Calculated properties

NiTa2O6 (Cmmm); rMGGAC (remark: not the ground state); magnetic moment 0.22 μB per atom
Fe5Co2Pt2Ni intermetallic (P4mm), +2.4% biaxial strain in the (100) plane, other dimensions held; PBEsol; magnetic moment 1.87 μB per atom
Fe3Cu4 (R3), +1.5% biaxial strain in the (10-10) plane; HSE06; magnetic moment 1.31 μB per atom
Fe7Co5PtNi intermetallic (P4mm), at 10 GPa; PBEsol; magnetic moment 2.00 μB per atom
wolframite-type NiMoO4, -1% biaxial strain in the (001) plane; HSE06; magnetic moment 0.33 μB per atom
HfFeBC (P4/nmm), +4.5% biaxial strain in the (001) plane; HSE06 (remark: not the ground state); magnetic moment 0.46 μB per atom
manganese ruthenium silicide MnRuSi (Cm); PBEsol; magnetic moment 0.00 μB per atom
TiOsFeAl intermetallic (F-43m); PBEsol+SOC; magnetic moment 0.19 μB per atom
vanadium chromium manganese germanide VCrMnGe (F-43m), -2.4% uniaxial strain along [110]; PBEsol (remark: doubtful); magnetic moment 0.48 μB per atom
Fe7Sn intermetallic (I4/mmm), -3% uniaxial strain along [001], other dimensions held; PBEsol; magnetic moment 1.89 μB per atom
vanadium manganese telluride VMn3Te8 (R-3m); r²SCAN+rVV10; magnetic moment 0.90 μB per atom
TiCo2Ni intermetallic (I-4m2); LDA; magnetic moment 0.51 μB per atom
lead ruthenium tantalum oxide Pb2RuTaO6 (P4/mmm); TPSS; magnetic moment 0.10 μB per atom
iron silicide FeSi (P2_1/c); MS2; magnetic moment 0.45 μB per atom; vs expt.: FeSi (phase not stated): saturation moment per atom 0.1 μB (5 K, disordered alloy, per Fe atom, magnetisation measurements)
Ru3Ge (Fm-3m); LDA (VWN); magnetic moment 0.27 μB per atom
Fe2CoMn3 intermetallic (P2/m), at 8 GPa; v2-sregTM; magnetic moment 0.00 μB per atom
ilmenite-type NiTiO3, at 4 GPa; HLE17; magnetic moment 0.40 μB per atom; vs expt.: NiTiO3 (R-3) at ambient pressure: saturation moment per atom 0.446 μB (in a saturating field, 1.5 K, pulsed-field magnetisation)
barium cobalt gold nitride Ba2CoAuN2 (Pmmm); AM05; magnetic moment 0.00 μB per atom
calcium manganese bismuth oxide Ca3MnBi2O9 (P-3m1); HSEsol; magnetic moment 0.22 μB per atom
Zr2FeAl3 (R-3m), spins parallel; PBEsol; magnetic moment 0.25 μB per atom
Fe5Sn intermetallic (P-3m1), -4.5% biaxial strain in the (0001) plane; WC; magnetic moment 1.75 μB per atom
yttrium cobalt chromium oxide Y2CoCrO6 (R-3); WC; magnetic moment 0.30 μB per atom
vanadium telluride V5Te4 (I4/m), +2.25% shear strain between [001] and [110]; PBEsol; magnetic moment 0.05 μB per atom
yttrium nickel silicide Y3Ni4Si4 (Immm); PBE; magnetic moment 0.00 μB per atom
karelianite (V2O3), +3% uniaxial strain along [11-20], other dimensions held; HSE06; magnetic moment 0.80 μB per atom
Ag2NiSnS4 (I-4); PBEsol; magnetic moment 0.00 μB per atom
CuSiO3 (Pmma), -0.8% biaxial strain in the (001) plane; r²SCAN+D3(BJ) (remark: not the ground state); magnetic moment 0.20 μB per atom
titanium vanadium tantalum germanide TiV2Ta3Ge3 (Amm2); r²SCAN; magnetic moment 0.35 μB per atom
Co2O3 (Ia-3), on the lattice of Mn2O3; HSE06; magnetic moment 0.60 μB per atom
B20 MnSi (P213), -0.5% biaxial strain in the (110) plane; PBEsol; magnetic moment 0.44 μB per atom; vs expt.: unstrained MnSi (cubic B20, P213): saturation moment per atom 0.2 μB (single crystal, SQUID magnetometry)
nickel indium tin oxide NiIn2SnO6 (R3); HSE12; magnetic moment 0.20 μB per atom
VRuMn2 intermetallic (P4/mmm); PBEsol (remark: not the ground state); magnetic moment 0.72 μB per atom